Simulation summary

According to DFT (PBEsol), Sr3Sn2O7 (Cmcm) has a volume of 14.2 Å³/atom. Experimentally, it has a volume of 14.12 Å³/atom (diffraction).

According to PET-OMat-S (machine-learned potential), manganese mononitride (I4̄m2) ((001)-plane biaxial strain: +1.5%) has a volume of 10.1 Å³/atom.

At the DFT (LDA) level, Li₆BiAs (lithium bismuth arsenide) (P4/mmm) shows a volume of 15.7 Å³/atom.

At the MACE-MPA-0 (machine-learned potential) level, intermetallic MnZn₃ (P6₃/mmc) shows a volume of 14.2 Å³/atom. In experiments on MnZn3 (Pm-3m), the volume is 14.38 Å³/atom (diffraction).